{"compound": "dicalcium germanide (Ca2Ge)", "space_group": "Pnma, #62", "method": "PBE0", "ΔHf [eV per atom]": -0.67}
{"compound": "1T-titanium diselenide", "space_group": "P-3m1, #164", "method": "r²SCAN", "ΔHf [eV per atom]": -1.30}
{"compound": "MnP-type NiSi", "space_group": "Pnma", "experimental value": "formation enthalpy = -85.772 kJ/mol", "method": "PBEsol", "ΔHf [eV per atom]": -0.59}
{"compound": "stannite-type copper cadmium tin selenide", "method": "PBE", "ΔHf [eV per atom]": -0.37}
{"compound": "Bi2Fe4O9", "space_group": "Pbam, #55", "method": "LDA", "ΔHf [eV per atom]": -1.43}
{"compound": "beta-SrCN2", "space_group": "R-3m", "experimental value": "SrCN2 (phase not stated): formation enthalpy = -72.5 kcal/mol (298 K)", "method": "revPBE+D3", "ΔHf [eV per atom]": -0.87}
{"compound": "PdCrO2", "space_group": "R-3m, #166", "method": "optB86b-vdW", "ΔHf [eV per atom]": -1.50}
{"compound": "indium monotelluride (InTe)", "space_group": "Fm-3m, #225", "experimental value": "InTe (I4/mcm): formation enthalpy = -17.2 kcal/mol (298 K)", "method": "HSE06", "ΔHf [eV per atom]": -0.34}
{"compound": "K2NiF4-type Ba2ZrS4", "method": "r2SCAN+D3", "ΔHf [eV per atom]": -2.25}
{"compound": "hexagonal nickel(II) sulfide", "experimental value": "formation enthalpy = -92.8 kJ/mol (NiAs type, 298 K)", "method": "PBE", "ΔHf [eV per atom]": -0.28}
{"compound": "rock-salt tin(II) telluride", "space_group": "Fm-3m, #225", "experimental value": "formation enthalpy = -60.67 kJ/mol (298 K, mass spectrometry of the vapour)", "method": "PBEsol", "ΔHf [eV per atom]": -0.28}
{"compound": "B2 ScIr", "space_group": "Pm-3m", "experimental value": "formation enthalpy = -180 kJ/mol (give or take 0.031, by direct synthesis calorimetry)", "method": "r²SCAN", "ΔHf [eV per atom]": -1.12}